Calculated properties

Bi2GeSe4 (R-3m, rhombohedral), 1.5 GPa
functional: GFN1-xTB (tight binding)
atomic volume: 23 Å3/atom

ordered Hf0.5Zr0.5O2 (Pc, monoclinic)
functional: SevenNet-l3i5 (machine-learned potential)
atomic volume: 12 Å3/atom

La2O6PtZn (R-3, rhombohedral)
functional: HSE
atomic volume: 12 Å3/atom

HW (P6_3/mmc, hexagonal)
functional: MACE-MPA-0 (machine-learned potential)
atomic volume: 9 Å3/atom

Cd2Hg2Se5Zn (R3m, rhombohedral), (10-10) plane strained biaxially by +1.2%
functional: r²SCAN0
atomic volume: 28 Å3/atom

chalcopyrite As2CdGe, uniaxial strain ∥ [110]: +3%
functional: GGA-PBEsol
atomic volume: 25 Å3/atom

CsO3RbSn2 (R-3m, rhombohedral), 1.5 GPa
functional: DFT-LDA
atomic volume: 22 Å3/atom

Be5Ti (P6/mmm, hexagonal)
functional: DFT-LDA
atomic volume: 9 Å3/atom

CaGaRh2Si (I4mm, tetragonal), 15 GPa
functional: DFT-LDA
atomic volume: 15 Å3/atom

Cu2Pt3 (R-3m, rhombohedral), 4 GPa
functional: r²SCAN
atomic volume: 14 Å3/atom

GaIn2Zr (I4/mmm, tetragonal)
functional: GGA-PBEsol
atomic volume: 20 Å3/atom

Ge2HfNi2Pd (P4mm, tetragonal), (001) plane strained biaxially by +3%
functional: GGA-PBEsol
atomic volume: 15 Å3/atom

Ti2Rh (I4/mmm), +0.5% biaxial strain in the (100) plane
functional: SCAN+rVV10
atomic volume: 15 Å3/atom

GaGeNi2 (P6_3/mmc, hexagonal)
functional: MACE-MPA-0 (machine-learned potential)
atomic volume: 13 Å3/atom

hcp Pb (P6_3/mmc, hexagonal)
functional: HSE
atomic volume: 31 Å3/atom
lab value: volume = 29.31 Å³/atom (diffraction)

Sn7C (Pmm2), +0.75% uniaxial strain along [001]
functional: SevenNet-l3i5 (machine-learned potential)
atomic volume: 30 Å3/atom

chalcopyrite BCuS2
functional: GGA-PBEsol
atomic volume: 14 Å3/atom

ZrSnS2Se2 (Cm)
functional: HSE06+D3(BJ)
atomic volume: 23 Å3/atom

wurtzite InN (P6_3mc, hexagonal), uniaxial strain ∥ [11-20]: -2.4%
functional: PET-MAD-S 1.6 (machine-learned potential)
atomic volume: 15 Å3/atom
lab value: unstrained InN (P63mc): volume = 15.39 Å³/atom (diffraction)

ordered Hf0.2Zr0.8Se2 (P-3m1, trigonal)
functional: r²SCAN+rVV10
atomic volume: 26 Å3/atom

Al5RhZr (P4/mmm, tetragonal)
functional: r²SCAN
atomic volume: 17 Å3/atom

Pt2Cu5Ag (I4/mmm)
functional: HSE12
atomic volume: 14 Å3/atom

Ga2AlP2As (P-3m1)
functional: optB88-vdW
atomic volume: 18 Å3/atom

AlRbSi (P-6m2, hexagonal)
functional: AM05
atomic volume: 30 Å3/atom

Co4Si4Ti3Zr (I4mm, tetragonal)
functional: SevenNet-0 (machine-learned potential)
remark: doubtful: it relaxed to a cell whose proportions differ from the given one's by over 8%
atomic volume: 14 Å3/atom

Mo6B3C (Amm2)
functional: SevenNet-0 (machine-learned potential)
atomic volume: 12 Å3/atom

GaInSTe (Pm, monoclinic)
functional: GGA-PBEsol
atomic volume: 26 Å3/atom

GaGeHf (Imma, orthorhombic)
functional: HSE
atomic volume: 18 Å3/atom

Ca5Mg (P-6m2)
functional: r²SCAN+SOC
atomic volume: 40 Å3/atom

LuSc3O6 (R3)
functional: GGA-PBEsol
atomic volume: 12 Å3/atom

full-Heusler AlCo2Mn, (111) plane strained biaxially by +1.2%
functional: AM05
atomic volume: 11 Å3/atom

ZB AsGa, (110) plane strained biaxially by +2%
functional: GGA-PBEsol
atomic volume: 23 Å3/atom
lab value: unstrained AsGa (F-43m): volume = 22.59 Å³/atom (diffraction)